DFT results

NiAs-type BaO, (10-10) in-plane biaxial strain of -2% | PET-OMAD-S+D3(BJ) (machine-learned potential) (remark: without LO-TO splitting) | top optical phonon: 440 cm⁻¹ [expt.: unstrained BaO (Fm-3m): highest zone-centre phonon 146 cm⁻¹ (infrared TO mode)]
Sn2S3 (space group C2/m) | HLE17 | calculated band gap: 0.6 eV [expt.: Sn2S3 (Pnma): band gap 1.1 eV]
Mo3SnS7Te (space group P3m1) | HSE06+D3(BJ) | lowest optical phonon at the zone centre (negative if imaginary): 18.24 cm⁻¹
Mg2Al2Te4Se (space group P-3m1), +1% [1-100] uniaxial strain | rVV10 | calculated smallest direct gap: 0.634 eV